DFT results

| Formula | Space group | System | Functional | Remark | Result | experiment |
|---|---|---|---|---|---|---|
| CdMg2BN3 | #194 | - | DFT (LDA) | - | formation enthalpy -0.9 eV per atom | - |
| Zr2Ta2Cu | I4/mmm | - | DFT (r2SCAN) | - | ρ0λ along c 16.44 10⁻¹⁶ Ω m² | - |
| GaTi6N | #148 | - | DFT (r2SCAN) | - | intrinsic resistivity at 300 K 86 micro-ohm cm | - |
| Cs2PbCl6 | P-3m1 | - | hybrid DFT (HSE06) | - | calculated energy band gap 2.7 eV | - |
| PtAg3 | Pm-3m | +3% uniaxial strain along [111], other dimensions held | HSEsol | - | calculated energy band gap 0.0 eV | - |
| Y6Ge3Se2S | C2/m | +1.5% biaxial strain in the (001) plane, other dimensions held | DFT (r2SCAN) | without LO-TO splitting | highest-frequency Γ mode without LO–TO splitting 211 1/cm | - |
| PbSn3Co2 | #42 | at 6 GPa | DFT (PBEsol) | - | mean density of states in a window of roughly ±0.2 eV centred on EF 0.495 states/eV per atom | - |
| InCdRbF6 | #149 | - | DFT (r2SCAN) | doubtful: two programs disagree under PBEsol | unit-cell parameter c 5.858 Å | - |
| Hg2SiGeP4 | I-4 | - | SCAN0 | - | volume per atom 21 Å3/atom | - |
| GaIr2Ti | #139 | - | LAK | doubtful: it includes the strain energy of another functional's geometry | formation enthalpy -0.9 eV per atom | - |
| ordered Cd0.2Zn0.8Se0.2Te0.8 | #44 | - | DFT (r2SCAN) | without LO-TO splitting | highest-frequency Γ mode without LO–TO splitting 210 1/cm | - |
| Au5AgPt2 | #139 | -1% uniaxial strain along [110] | PET-OMAD-S (machine-learned potential) | - | lowest q = 0 optical phonon frequency ν_opt (minus sign if imaginary) 66.54 1/cm | - |
| sodium yttrium sulfide (NaYS2) | #166 | - | DFT (r2SCAN) | without LO-TO splitting | highest-frequency Γ mode without LO–TO splitting 278 1/cm | highest zone-centre phonon 279 cm⁻¹ (powder, Raman) |
| Al4AgNiIr2 | #65 | - | DFT (PBEsol) | - | lowest q = 0 optical phonon frequency ν_opt (minus sign if imaginary) 91.08 1/cm; λep 0.323; electron mean free path at 300 K 10.66 nm | - |
| NiAl2Si | #194 | - | DFT (LDA) | - | formation enthalpy -0.2 eV per atom | - |
| V2CPb | P63/mmc | - | hybrid DFT (HSE06) | - | lowest q = 0 optical phonon frequency ν_opt (minus sign if imaginary) 46.46 1/cm | - |